1. SnSiO4 (I41/amd, no. 141): DFT (PBE) atomic volume 11.0 Å3/atom
2. CaSrN (P2/m, no. 10): DFT (r2SCAN) atomic volume 27.0 Å3/atom
3. C5Si3 (P3m1): GFN1-xTB (tight binding) atomic volume 9.9 Å3/atom
4. Al6P3SbAs2 (C2, no. 5): PET-MAD-S 1.6 (machine-learned potential) atomic volume 22.7 Å3/atom
5. PbSeO3 (P21/m): optB88-vdW atomic volume 16.5 Å3/atom; vs expt.: volume 16.00 Å³/atom (diffraction)
6. Mo2Ti3Hf3N4 (C2, no. 5): PET-OMAD-S (machine-learned potential) atomic volume 13.3 Å3/atom
7. ScBN2 (Pmn21, no. 31): DFT (PBEsol) atomic volume 8.6 Å3/atom
8. TiCsI2Cl (P4/mmm, no. 123): DFT (PBEsol) atomic volume 33.0 Å3/atom
9. Ge3Sn2SiN8 (R-3m): PET-OMAD-S (machine-learned potential) atomic volume 10.7 Å3/atom
10. In2Ga2AsSb3 (Cm, no. 8): DFT (PBEsol) atomic volume 29.9 Å3/atom
11. ThGe2 (I41/amd): PET-MAD-S 1.6 (machine-learned potential) atomic volume 22.5 Å3/atom
12. Sn2In2Au (C2/m, no. 12): DFT (PBE) atomic volume 25.7 Å3/atom
13. orthorhombic NaBF4: SevenNet-l3i5 (machine-learned potential) atomic volume 12.6 Å3/atom; vs expt.: volume 12.11 Å³/atom (diffraction)
14. Al2CaGe2 (P-3m1, no. 164): DFT (PBE) atomic volume 22.1 Å3/atom; vs expt.: volume 21.68 Å³/atom (293 K, diffraction)
15. Cd3ZnS4 (P-43m, no. 215): DFT (PBEsol) atomic volume 23.3 Å3/atom
16. keatite (SiO2): DFT (PBEsol) atomic volume 14.3 Å3/atom; vs expt.: volume 13.22 Å³/atom (293 K, diffraction)
17. CuPt-ordered Ga2PAs (R3m): PBE+D3(BJ) atomic volume 21.9 Å3/atom
18. AlB2-type MoB2: SevenNet-0 (machine-learned potential) atomic volume 8.9 Å3/atom; vs expt.: volume 8.14 Å³/atom (diffraction)
19. Ta2CrTiO8 (Imm2, no. 44): DFT (r2SCAN) atomic volume 11.1 Å3/atom
20. spinel-type AlFe2O4: DFT (PBEsol) atomic volume 10.1 Å3/atom
21. MnPtSb (F-43m): DFT (PBE) atomic volume 20.1 Å3/atom; vs expt.: volume 19.96 Å³/atom (diffraction)
22. fcc Ca: DFT (r2SCAN) atomic volume 43.2 Å3/atom; vs expt.: volume 43.34 Å³/atom (diffraction)
23. AuNiMn2 (P4/mmm, no. 123): DFT-LDA atomic volume 13.2 Å3/atom
24. Si3C2Ge (I-4m2, no. 119): DFT (PBEsol) atomic volume 13.1 Å3/atom
25. AlIn6BN2P6 (Imm2, no. 44): DFT (r2SCAN) atomic volume 20.4 Å3/atom
26. Ta2AsP (Imm2, no. 44): DFT (PBE) atomic volume 16.8 Å3/atom
27. BiSbTe3 (P2/m): PBE+D3(BJ) atomic volume 32.5 Å3/atom
28. V3TaP4 (Cm, no. 8): DFT (PBEsol) atomic volume 13.6 Å3/atom
29. PbAl2CaSi (P3m1, no. 156): DFT (PBE) atomic volume 24.5 Å3/atom
30. SiC (C2/m): r2SCAN+D3(BJ) atomic volume 10.7 Å3/atom; vs expt.: SiC (R3m): volume 10.33 Å³/atom (diffraction)
31. C54-TiSi2: DFT (PBE) atomic volume 14.2 Å3/atom; vs expt.: volume 14.14 Å³/atom (diffraction)
32. Al2InP2As (P3m1, no. 156): MACE-MPA-0 (machine-learned potential) atomic volume 23.4 Å3/atom